Simulation summary

crystal; symmetry; case; theory; remark; result; observed
orthorhombic ordered Mg0.2Zn0.8O; Immm; -; DFT (PBEsol); -; computed energy gap 1.3 eV; Mg0.2Zn0.8O (alloy, wurtzite, P63mc): optical gap 3.75 eV (film, 300 K, nominal composition, Mg fraction 0.1725 by EDX, Tauc plot of absorption)
orthorhombic AlFeSi2; Cmcm; +4.5% [001] uniaxial strain; r2SCAN meta-GGA; -; "cell length a 3.417 Å; length of lattice vector b 8.307 Å; unit-cell parameter c 7.389 Å; mass density 4.402 g/cm^3; mean distance to the closest neighbouring atom 2.365 Å; distance from aluminum to the closest atom in its first coordination shell 2.355 Å"; -
orthorhombic Zn2AgMgSe4; Ama2; -; HSE06 hybrid DFT; -; volume per atom 25 Å3/atom; -
CaInSn; P63/mmc; at 1 GPa; r²SCAN-L; -; near-Fermi-level density of states (DOS, window half-width ≈ 0.2 eV) 0.332 states/eV per atom; -
SrBi2O4; C2/m; at 3 GPa; HSE06+D3(BJ); -; computed minimum direct energy gap 3.675 eV; -
orthorhombic Cl; Cmce; -; SevenNet-l3i5 (machine-learned potential); doubtful: it includes the strain energy of another functional's geometry; relative energy E_rel (reference: P21/c structure) -5.68 meV per atom; -
Li2GeO3; Imm2; -; HSEsol; -; computed minimum direct energy gap 4.827 eV; Li2GeO3 (Cmc21): optical gap 6.0 eV
orthorhombic CrV15; Cmmm; -; DFT (PBEsol); -; volume per atom 13 Å3/atom; -
tetragonal ordered TiNi2In0.5Ga0.5; P4/mmm; -; PET-OMat-S (machine-learned potential); -; lowest optical-branch frequency at the BZ center (negative for an imaginary mode) 63.68 cm-1; -
trigonal ordered In0.5Ga0.5Se0.875Te0.125; P3m1; -; PBEsol+D3(BJ); doubtful: it includes the strain energy of another functional's geometry; formation energy -0.4 eV atom⁻¹; -
Ag3BiO4; P-43m; -; MACE-MPA-0 (machine-learned potential); -; lowest optical-branch frequency at the BZ center (negative for an imaginary mode) 29.35 cm-1; -
rhombohedral MoVBr6; R-3; -; DFT (PBEsol); -; "near-Fermi-level density of states (DOS, window half-width ≈ 0.2 eV) 0.649 states/eV per atom; DOS spin polarization near EF 99.96 %; largest atomic spin magnetic moment 2.107 μ_B"; -